First-principles data

Compound & Space group & Case & Functional & Remark & Result & expt. \\
\hline
(11-20) Ru3Al2Ge surface & P-3m1, #164 & - & r²SCAN & - & work function Φ 4.71 eV & - \\
Bi4MnSi5O18 & Pm, #6 & - & HSE06 & the magnetic order is undecided & maximum local magnetic moment 2.32 μ_B; saturation magnetization 0.09 T; lowest energy among non-FM spin configurations, referenced to FM 0.0 meV per magnetic atom & - \\
NaGe2N3 & Cmc21, #36 & - & derived from HSE06, and from the study of self-trapping (r²SCAN+rVV10, with the carrier's self-interaction removed), with any spin-orbit correction & - & calculated conduction band minimum relative to the small hole polaron level, with any spin-orbit correction to Eg 2.83 eV & - \\
gadolinium chloride & Cmcm, #63 & - & HSE06 & - & calculated E_gap 4.72 eV & - \\
aluminum selenide & Cc, #9 & - & DD-r²SCANH with spin-orbit coupling & - & calculated E_gap 3.58 eV & band gap 3.1 eV \\
(0001) Sc2TeI2 surface & R-3m, #166 & - & r²SCAN+D4 & - & work function Φ 3.64 eV & - \\
Y6CuAg2 & P-62m, #189 & - & r²SCAN+rVV10 & - & magnetization M 0.32 Bohr magnetons per atom & - \\
(10-11) 6H-BaFeO3 surface & P63/mmc, #194 & - & r²SCAN & - & E_surf 0.94 J m⁻² & - \\
(210) PrPdSn surface & Pnma, #62 & - & r²SCAN & - & E_surf 1.05 J m⁻² & - \\
Y5BTe4 & I4/m, #87 & - & r²SCAN+rVV10 & - & elongation of the Wulff shape 1; equilibrium crystal shape (ECS) flatness 1.125; surface area fraction of the dominant form on the equilibrium crystal shape 36 %; average surface energy of the equilibrium crystal shape 0.69 J m⁻²; 5 nm particle formation energy -1.210 eV per atom; sphericity of the Wulff shape 0.85 & - \\
In10Si2O19 & Cmc21, #36 & - & HSEsol & - & calculated direct band gap 2.53 eV; calculated band gap with SOC 2.48 eV; volumetric mass density 5.64 g cm⁻³; decomposition energy ΔEd (compound minus competing phases) 172 meV atom⁻¹ & - \\
MgHfN2 & I41/amd, #141 & - & QSGW with the vertex & - & vertex-corrected QSGW band gap 2.42 eV; vertex-corrected QSGW direct band gap 2.42 eV & - \\
Ba23Sr8CdO32 & P4/mmm, #123 & - & r²SCAN0 & - & volumetric mass density 5.87 g cm⁻³; decomposition energy ΔEd (compound minus competing phases) 50 meV atom⁻¹ & - \\
Li3Ba2TaN4 & C2/c, #15 & neutral N monovacancy (V_N), μ_N at the N-rich limit & r²SCANh & - & formation energy E_f 4.08 eV & - \\
CuCd2InS4 & Pmn21, #31 & - & r²SCAN & - & electronic part of the relative permittivity at the r²SCAN level 6.94 & - \\
nickel niobate & P42/mnm, #136 & - & r²SCAN+U & - & magnetization M 0.00 Bohr magnetons per atom & - \\
Ag2S3 & Fdd2, #43 & Sb substitutional on S (Sb_S) & r²SCAN, against HSE06's band edges & - & EC − ED 1.76 eV; acceptor charge transition level referenced to the VBM 0.77 eV; depth of the deepest CTL from the closest band edge 0.77 eV; defect luminescence band maximum 0.98 eV; classical energy barrier to non-radiative capture at the defect 1.14 eV & - \\
Mg3Ir2In2 & R-3m, #166 & - & r²SCAN & - & bulk modulus K 102 GPa & - \\
WNiP2 & P63/mmc, #194 & - & r²SCAN & - & volume per atom 13.4 Å^3/atom & - \\
Ga3AlN4 & Cm, #8 & Ag substitutional on Ga (Ag_Ga) & r²SCAN, against HSE06's band edges & - & EC − ED 2.92 eV & - \\
(110) copper tantalum telluride surface & P-43m, #215 & sites: 1 & RPA, on RPBE's structures & - & RPA adsorption energy of CO -1.05 eV & - \\
Ba9Ca17ScO27 & P3m1 & - & r²SCAN0 & - & ΔHf -2.98 eV per atom & - \\
AgCuCdSiS4 & Pc, #7 & - & HSE06 & - & calculated E_gap 2.54 eV & - \\
Nd7DySe8 & Fm-3m, #225 & - & r²SCAN+rVV10 & - & volumetric mass density 7.23 g cm⁻³; decomposition energy ΔEd (compound minus competing phases) 4 meV atom⁻¹; electronic density of states at the Fermi level N(EF) 0.45 per eV per atom & - \\